Simulation summary

Task: estimate the r2SCAN+U result for Mg2MnSbO6 (P1, No. 1).
Answer: site magnetic moment (max.) 3.36 μB, volume magnetization μ0M 0.00 T and ferromagnetic stabilization energy relative to the lowest competing magnetic order -1 meV per magnetic atom

Q: What does r2SCAN give for SrLaAl4 (Imm2)?
A: The site magnetic moment (max.) is 0.19 μB, the volume magnetization μ0M is 0.08 T and the absolute value of the spin polarization at EF is 62 %.

Task: estimate the r2SCAN result for LaTi2Rh (Cmcm, No. 63) (remark: the magnetic order is undecided).
Answer: site magnetic moment (max.) 0.16 μB, volume magnetization μ0M 0.00 T, absolute value of the spin polarization at EF 0.0 % and ferromagnetic stabilization energy relative to the lowest competing magnetic order -1 meV per magnetic atom

Q: What does r2SCAN give for Y3Ni8 (P-4m2, No. 115) (remark: the magnetic order is undecided)?
A: The site magnetic moment (max.) is 0.23 μB, the volume magnetization μ0M is 0.08 T, the absolute value of the spin polarization at EF is 28 % and the ferromagnetic stabilization energy relative to the lowest competing magnetic order is 1 meV per magnetic atom.

Task: estimate the r2SCAN result for EuCu (Pm-3m).
Answer: site magnetic moment (max.) 6.87 μB, volume magnetization μ0M 1.83 T, absolute value of the spin polarization at EF 42 % and ferromagnetic stabilization energy relative to the lowest competing magnetic order 4 meV per magnetic atom

Q: What does r2SCAN give for Zr2Pt2GaSb (Pmc21) (remark: the magnetic order is undecided)?
A: The site magnetic moment (max.) is 0.14 μB, the volume magnetization μ0M is 0.05 T, the absolute value of the spin polarization at EF is 27 % and the ferromagnetic stabilization energy relative to the lowest competing magnetic order is 1 meV per magnetic atom.

Task: estimate the r2SCAN result for UOTe (P4/nmm, No. 129).
Answer: site magnetic moment (max.) 1.79 μB, volume magnetization μ0M 0.38 T, absolute value of the spin polarization at EF 65 % and ferromagnetic stabilization energy relative to the lowest competing magnetic order 6 meV per magnetic atom
Measurements on it find an ordered moment of 2 μB (PbFCl type, for U).

Task: estimate the r2SCAN result for Y5Pd2Tl (Cmcm, No. 63).
Answer: site magnetic moment (max.) 0.12 μB, volume magnetization μ0M 0.06 T, absolute value of the spin polarization at EF 19 % and ferromagnetic stabilization energy relative to the lowest competing magnetic order 4 meV per magnetic atom

Q: What does r2SCAN give for rock-salt EuS (Fm-3m)?
A: The site magnetic moment (max.) is 6.79 μB, the volume magnetization μ0M is 1.61 T, the absolute value of the spin polarization at EF is 87 % and the ferromagnetic stabilization energy relative to the lowest competing magnetic order is 27 meV per magnetic atom.
Experimentally, it has a saturation magnetisation of 1.49 T (0 K).

Q: What does r2SCAN+rVV10 give for Li2Nb8Rh7Pt2 (R-3m) (remark: the magnetic order is undecided)?
A: The site magnetic moment (max.) is 0.17 μB, the volume magnetization μ0M is 0.01 T, the absolute value of the spin polarization at EF is 2 % and the ferromagnetic stabilization energy relative to the lowest competing magnetic order is 0.0 meV per magnetic atom.

Q: What does r2SCAN give for BaCrBeP2 (I-4m2, No. 119)?
A: The site magnetic moment (max.) is 2.98 μB, the volume magnetization μ0M is 0.00 T, the absolute value of the spin polarization at EF is 0.0 % and the ferromagnetic stabilization energy relative to the lowest competing magnetic order is -10 meV per magnetic atom.

Q: What does r2SCAN+U give for Ba2FeSnO6 (I4/mmm, No. 139)?
A: The site magnetic moment (max.) is 3.54 μB, the volume magnetization μ0M is 0.35 T, the absolute value of the spin polarization at EF is 100 % and the ferromagnetic stabilization energy relative to the lowest competing magnetic order is 26 meV per magnetic atom.

Q: What does r2SCAN give for Ni3OsIr4 (P-4m2, No. 115)?
A: The site magnetic moment (max.) is 0.57 μB, the volume magnetization μ0M is 0.23 T, the absolute value of the spin polarization at EF is 13 % and the ferromagnetic stabilization energy relative to the lowest competing magnetic order is 16 meV per magnetic atom.

Q: What does r2SCAN give for Ca3Ni8Rh (R-3m, No. 166)?
A: The site magnetic moment (max.) is 0.59 μB, the volume magnetization μ0M is 0.25 T, the absolute value of the spin polarization at EF is 62 % and the ferromagnetic stabilization energy relative to the lowest competing magnetic order is 20 meV per magnetic atom.

Q: What does r2SCAN give for Ag3Mo2O8 (P-1, No. 2)?
A: The site magnetic moment (max.) is 0.38 μB, the volume magnetization μ0M is 0.00 T and the ferromagnetic stabilization energy relative to the lowest competing magnetic order is -41 meV per magnetic atom.

Q: What does r2SCAN give for CeRuSn (Pnma) (remark: the magnetic order is undecided)?
A: The site magnetic moment (max.) is 0.74 μB, the volume magnetization μ0M is 0.00 T, the absolute value of the spin polarization at EF is 0.0 % and the ferromagnetic stabilization energy relative to the lowest competing magnetic order is -1 meV per magnetic atom.
Experiment gives CeRuSn (monoclinic CeCoAl-type 3c superstructure, C2/m) a saturation moment per atom of 0.2367 μB (single crystal, along c, 1.8 K, vibrating sample magnetometry).